C12H8O4 (P-1): theory against experiment

Volume
- calculated, r2SCAN+rVV10: 10.47 Å³/atom
- experiment: 11.15 Å³/atom (diffraction)